First-principles data

- K₂Hf₃Se₃S₃ (space group Cm): r2SCAN+rVV10 cell volume per atom 25 Å³ per atom
- vacancy-ordered double perovskite Cs2PdBr6 (space group Fm-3m): a calculation of effective masses (r2SCAN on HSE06+D3's structure, without spin-orbit coupling) r2SCAN DOS effective mass of the heavier carrier (electron or hole) 6.13 mₑ
- Ta2CrB2 (space group P4/mbm): PBEsol, quasi-harmonic to first order α_L (directional mean, 300 K, PBEsol) 4.9 ppm/°C, DFT-PBEsol average linear TEC in the range 300–1000 K 6.0 ppm/°C, GGA-PBEsol mean Grüneisen coefficient at 300 K 1.51
- ErRhO3 (space group Pnma): r2SCAN shear modulus μ 79 GPa, Young's modulus (Y) 211 GPa
- LiBe₂AlS₄ (lithium beryllium aluminum sulfide) (space group I4̄): r2SCAN crystal density 2.24 g cm⁻³, energy relative to competing phases 44 meV per atom, cohesive energy 4.38 eV/atom
- K₃SrNiGe (potassium strontium nickel germanide) (space group P4/nmm): r2SCAN, for the best-conducting or the mean polarisation energy of the first plasmon for the polarisation of highest conductivity or averaged over polarisations 3.71 eV
- PbFCl-type CaHCl: r2SCAN cell volume per atom 17 Å³ per atom [experiment: volume = 16.96 Å³/atom (diffraction)]
- Li₂SrSnS₄ (lithium strontium tin sulfide) (space group I4̄2m): HSE06 theoretical E_g 3.6 eV [experiment: band gap = 3.1 eV (tetragonal)]